Simulation summary

Q: What does PET-OMat-S (machine-learned potential) give for LaAg3Al2 (P6/mmm, hexagonal)?
A: The volume per atom is 20.5 Å³/atom.
Experiment gives LaAg3Al2 (P6/mmm) a volume of 20.21 Å³/atom (diffraction).

Task: estimate the PET-OMat-S (machine-learned potential) result for SrMn2P2 (P-3m1, trigonal).
Answer: minimum optical phonon frequency ω_min at the Γ point (imaginary modes negative) 128.9 1/cm